First-principles data

Task: estimate the PBEsol result for PbBi₂SnO₆ (space group P4/mmm, #123) (at 1.5 GPa).
Answer: length of lattice vector a 4.291 Å, unit-cell parameter c 8.583 Å, density 8.823 g cm⁻³, mean nearest-neighbour distance 2.321 Å and average of the 6 shortest interatomic distances from the Bi site 2.146 Å

Q: What does PET-OMat-S (machine-learned potential) give for ordered Mg₀.₇₅Cd₀.₂₅O (space group Pm-3m, #221)?
A: The volume per atom is 11 Å3/atom.

Task: estimate the PBE result for hexagonal gallium monophosphide (-0.75% biaxial strain in the (0001) plane).
Answer: strain perpendicular to the (0001) plane 0.262 %

Task: estimate the PBEsol result for CsCl-type CoFe (at 3 GPa).
Answer: magnetic moment 2.2 μB/atom
Measurements on CoFe (Pm-3m) at ambient pressure find a saturation moment per atom of 2.4 μB (nearly complete atomic order).

Q: What does PBEsol give for BaPbHfZrO₆ (space group Pmmm, #47) (+1% uniaxial strain along [010]) (remark: doubtful)?
A: The mh* (harmonic average over directions) is 1.682 m0.

Q: What does RPBE give for CdPbSeTe (space group P3m1)?
A: The formation enthalpy is -0.5 eV per atom.

Q: What does PBEsol give for Pb₂FeNbO₆ (space group Amm2, #38)?
A: The computed energy band gap is 0.0 eV.
In the lab, PbFe0.5Nb0.5O3 (perovskite, Cm) shows a band gap of 2.67 eV (ceramic).

Task: estimate the PBEsol result for MgLaYO4 (space group I4mm) (on the lattice of MgLaScO4).
Answer: computed Eg (direct) 2.887 eV